1. InN in F-43m: GFN1-xTB (tight binding) incompressibility 78 GPa [measured: InN (wurtzite, P63mc): bulk modulus = 125.5 GPa (fitted with unusually high pressure derivative 12.7, angle-dispersive X-ray diffraction)]
2. low cristobalite (SiO2): PBE incompressibility 16 GPa [measured: bulk modulus = 16.4 GPa (Hill average of Brillouin-scattering elastic constants)]